DFT results

compound & symmetry & system & functional & remark & incompressibility [GPa] & lab value \\
\hline
Al$_2$NP & P$\bar{4}$m2, tetragonal & - & PET-OMAD-S (machine-learned potential) & - & 123 & - \\
BaCaNb$_{2}$O$_{6}$ & No. 225 & on the lattice of BaSrNb2O6 & DFT-r2SCAN & - & 178 & - \\
Si & - & at a pressure of 8 GPa & DFT-PBEsol & - & 126 & Si (Fd-3m) at ambient pressure: bulk modulus 98.8 GPa (isothermal) \\
Ba & Fm$\bar{3}$m, cubic & - & PBEsol+D3(BJ) & - & 8 & Ba (Im-3m): bulk modulus 10 GPa \\
wurtzite InP & - & - & DFT-PBE & - & 60 & InP (cubic, F-43m): bulk modulus 71 GPa \\
Fe & Fm$\bar{3}$m, cubic & - & DFT (LDA) & doubtful & 349 & Fe (Im-3m): bulk modulus 170 GPa (isothermal) \\
γ-InSe & - & - & vdW-DF-cx & - & 28 & bulk modulus 24 GPa (3-layer polytype, single crystal, single-crystal X-ray diffraction under pressure) \\
TiNbC2 & P4/mmm & - & DFT-PBEsol & - & 296 & - \\
Cd$_3$CTe & Pmmm, orthorhombic & - & MACE-MPA-0 (machine-learned potential) & doubtful: it relaxed to a cell whose proportions differ from the given one's by over 8% & 51 & - \\
Zn$_4$Te$_3$Se & Pm$\bar{3}$m, cubic & - & SevenNet-l3i5 (machine-learned potential) & - & 57 & - \\
Cd$_5$SeTe$_4$ & R3m, rhombohedral & - & Stillinger-Weber (force field) & - & 45 & - \\
zinc-blende ZnO & - & - & PBE+D3(BJ) & - & 136 & ZnO (wurtzite, P63mc): bulk modulus 142.56 GPa (single crystal, 298 K, adiabatic, Hill average, ultrasonic pulse) \\
L21 AlRu$_2$Ta & - & - & DFT-PBEsol & - & 262 & - \\
2H-SiGe & - & - & revPBE & - & 71 & - \\
ZnCdMg$_2$Se$_4$ & Pm, monoclinic & - & DFT-PBE & - & 47 & - \\
VC & Fm-3m & on the lattice of TaC & SevenNet-l3i5 (machine-learned potential) & - & 85 & - \\